Calculated properties

Q: What does DFT-LDA give for monoclinic Co5Pd2 (space group C2/m, No. 12)?
A: The total magnetic moment per atom is 1.28 μB per atom.

Task: estimate the GGA-PBEsol result for Ti3MnO8 (space group Cm).
Answer: shear modulus (VRH average) 69.37 GPa, aggregate Young's modulus Y (VRH) 186.0 GPa, highest Γ-point phonon frequency of the simulation cell 845.3 cm-1, largest local spin magnetic moment μ_spin 2.353 μB, Poisson's ratio (Voigt–Reuss–Hill average) 0.341 and aggregate compressional wave velocity V_P 8.544 km s⁻¹

Q: What does HISS give for the monoclinic Cd2Mn3O8 (110) surface (space group C2/m, No. 12) (10.0 Å thick film) (remark: not the ground state)?
A: The total magnetic moment per atom is 0.69 μB per atom.

Q: What does HISS give for the orthorhombic MnNi5Zn6 (001) surface (space group Immm, No. 71) (11.3 Å thick film) (remark: doubtful: it includes the strain energy of another functional's geometry)?
A: The specific surface energy is 1.65 J/m2.

Task: estimate the r2SCAN+D3(BJ) result for the point defect Sn_Zr (site 1 of 2) in trigonal Hf3Zr2Se6Te4 (space group P3m1, No. 156) (sublattice concentration 1/6).
Answer: electronic density of states near the Fermi level (within about 0.4 eV) 0.196 states/eV per atom

Task: estimate the HSE result for the cubic ZnInSn (110) surface (space group F-43m, No. 216) (4.6 Å thick film).
Answer: calculated band gap E_g 0.00 eV

Task: estimate the r²SCAN result for the tetragonal Mg6AgAl (100) surface (space group I4/mmm, No. 139) (11.2 Å thick film).
Answer: specific surface energy 0.81 J/m2

When bulk Cd0.5Zn0.5Se (alloy, F-43m) is measured, the band gap is 2.1 eV (experimental value quoted from Adachi's 2009 compilation).
Task: estimate the HSE result for the rhombohedral ordered Cd0.5Zn0.5Se (11-20) surface (space group R3m, No. 160) (8.3 Å thick film).
Answer: calculated minimum direct band gap 2.509 eV

Q: What does GGA-PBEsol give for the point defect Si_Co in PdCoO2 delafossite (sublattice concentration 1/7)?
A: The electronic density of states near the Fermi level (within about 0.4 eV) is 0.364 states/eV per atom.

Q: What does r²SCAN give for the neutral point defect V_Hf in rhombohedral Sc4HfN4 (space group R-3m, No. 166) (36-atom host supercell)?
A: The average outward breathing displacement of the defect's nearest neighbours is 0.127 Å and the maximum host-atom displacement is 0.141 Å.

Q: What does MS-PBEl give for the point defect Bi_Sn (next to 3 Ge and 1 Si) in monoclinic Sn2Ge7Si3 (space group Cm, No. 8) (sublattice concentration 1/6) (remark: doubtful: it includes the strain energy of another functional's geometry)?
A: The ΔE_sub is 0.92 eV.

Q: What does MACE-MPA-0 (machine-learned potential) give for monoclinic Nb10CuRh (space group C2/m, No. 12)?
A: The formation energy is -0.08 eV/atom.